According to r2SCAN, monoclinic Cr1 Cu1 Hf1 S4 (P2/m, #10) has a net spin moment of 0.00 μB per atom. At the r2SCAN level, Zr4FeSe (Pnma) shows a net spin moment of 0.00 μB per atom. According to r2SCAN, Cu3Ti2Nb2O12 (C2/m) has a net spin moment of 0.00 μB per atom. At the r2SCAN level, cubic Ca1 Cu1 Sr3 (Pm-3m, #221) shows a net spin moment of 0.05 μB per atom. According to r2SCAN, hexagonal Al1 Rh1 Ti1 (P6<sub>3</sub>/mmc, #194) has a net spin moment of 0.00 μB per atom. According to r2SCAN, rhombohedral C2 Eu1 N2 O2 (R3c, #161) has a net spin moment of 1.00 μB per atom. According to r2SCAN, tetragonal Al1 Cu1 Fe2 (I4/mmm, #139) has a net spin moment of 1.26 μB per atom. As measured, Al1 Cu1 Fe2 (F-43m) has a saturation moment per atom of 0.825 μB (polycrystal, 5 K, SQUID magnetometry at 5 T). At the r2SCAN level, tetragonal Cr1 Ni4 Zn3 (P4/mmm, #123) shows a net spin moment of 0.00 μB per atom.